| Formula | Space group | Case | Functional | Remark | Result | experiment |
|---|---|---|---|---|---|---|
| IrPdO4 | Cmmm | - | M06-SX | - | net moment 0.18 μB per atom | - |
| Ta$_2$Nb$_4$Mo$_5$W | I4/mmm | - | PBEsol | - | density of states within about 0.4 eV of the Fermi level 0.710 states/eV per atom; shear modulus (Hill average) 88.03 GPa; Young's modulus (Hill average) 235.4 GPa; highest zone-centre vibration of the computed cell 255.0 cm⁻¹; energy of mixing from TaNb2Mo3 and TaNb2W3 in the P4/mmm structure -1.242 meV/atom; Poisson's ratio (Hill average) 0.337 | - |
| wolframite-type MgWO4 | P2/c | +1.6% biaxial strain in the (001) plane | r2SCAN | - | lattice constant a 4.760 Å; lattice constant b 5.777 Å; lattice constant c 4.871 Å; density 6.747 g/cm³; mean distance to the nearest neighbour 1.875 Å; shortest distance from Mg to its first shell of neighbours 2.074 Å | MgWO4 (P2/c): a = 4.688 Å (single crystal, 293 K, single-crystal X-ray diffraction, on the paper's own axes); unstrained MgWO4 (P2/c): density = 6.89 g/cm³ |
| InAlSe$_3$ | R32 | - | PBEsol | - | elastic constant C44 21.68 GPa; Poisson's ratio (Hill average) 0.337; longitudinal speed of sound in a polycrystal 4.407 km/s; transverse speed of sound in a polycrystal 2.184 km/s; elastic Debye temperature 257.2 K | - |
| SrPdSi | P6$_3$/mmc | - | PET-MAD-S 1.6 (machine-learned potential) | - | energy of formation -0.76 eV per atom | - |
| Ti5MoCo4 | P4/mmm | -1.5% biaxial strain in the (110) plane | r2SCAN | - | volume 13.2 Å³ per atom | - |
| GeC | R-3m | - | PBEsol | - | lowest optical phonon at the zone centre (negative if imaginary) 130.9 cm⁻¹; mean lattice thermal conductivity at 300 K 142.5 W/(m K); lattice thermal conductivity across the c axis at 300 K 150.6 W/(m K); lattice thermal conductivity along the c axis at 300 K 126.4 W/(m K); mean lattice thermal conductivity at 300 K with a single isotope of each element 217.0 W/(m K) | - |
| Mg$_5$CdO$_6$ | Amm2 | - | PET-MAD-S 1.6+D3(BJ) (machine-learned potential) | - | volume 11.7 Å³ per atom | - |
| Ga2AlBP4 | R3m | - | r2SCAN | - | volume 18.2 Å³ per atom | - |
| Nb$_2$PtAl$_3$ | P6$_3$/mmc | - | r2SCAN | - | density 8.197 g/cm³; mean distance to the nearest neighbour 2.624 Å; lattice constant a 5.200 Å; lattice constant c 7.991 Å; mean distance from the Pt site to its 6 nearest neighbours 2.522 Å | - |
| Cd$_3$Zn$_5$S$_5$Se$_3$ | P3m1 | same cell size and shape as Mg$_3$Zn$_5$S$_5$Se$_3$ | r²SCAN0 | - | theoretical band gap 3.30 eV | - |
| MgRh$_2$NiC | P4/mmm | -0.8% (110) biaxial strain | HSE06 | - | lowest optical phonon at the zone centre (negative if imaginary) 120.0 cm⁻¹ | - |
| CuGeP$_2$ | I-42d | +2% biaxial strain parallel to (001), zero out-of-plane strain | r2SCAN | - | lowest optical phonon at the zone centre (negative if imaginary) 109.8 cm⁻¹ | - |
| Ni$_2$SnIn | P4/mmm | - | HSE06 | - | density of states within about 0.2 eV of the Fermi level 0.238 states/eV per atom; mean Fermi velocity 10.23 10⁵ m/s; shear modulus (Hill average) 40.83 GPa; Young's modulus (Hill average) 111.0 GPa; elastic constant C11 189.4 GPa; elastic constant C12 92.78 GPa | - |
| Li$_3$Lu$_2$ScTe$_6$ | P-31m | - | r2SCAN | - | theoretical smallest direct gap 1.714 eV | - |
| MoSi2-type Cr$_2$Al | - | ε_[100] = -2%, uniaxial | LDA | without LO-TO splitting | top optical phonon 410 cm⁻¹ | - |
| Sn$_2$TiS$_2$Se$_4$ | P-3m1 | - | r²SCAN+rVV10 | - | lowest optical phonon at the zone centre (negative if imaginary) -52.61 cm⁻¹ | - |
| NiCu2Al | P4/mmm | - | r2SCAN | without LO-TO splitting | top optical phonon 324 cm⁻¹ | - |
| LuHOSe | P2$_1$/m | - | LDA | doubtful | hole mass (harmonic mean over directions) 0.726 m_e | - |
| BaV$_2$PdO$_8$ | P-3 | - | HSE06 | - | theoretical band gap 3.34 eV | - |
| Pb$_2$Cd$_2$S$_3$Se | R-3m | strained +2.4% in shear between [1-100] and [0001] | LDA | - | energy relative to the unstrained cell 1.663 meV/atom; shear stress 0.984 GPa | - |
| BaCuSn | P4/nmm | - | r2SCAN | - | volume 28.9 Å³ per atom | - |
| CdTa$_2$O$_6$ | Imm2 | - | r2SCAN | - | hole mass (harmonic mean over directions) 1.971 m_e | - |
| Cs$_2$NaInBr$_4$ | P2/m | - | r2SCAN | - | mean distance from the Br site to its 6 nearest neighbours 3.418 Å | - |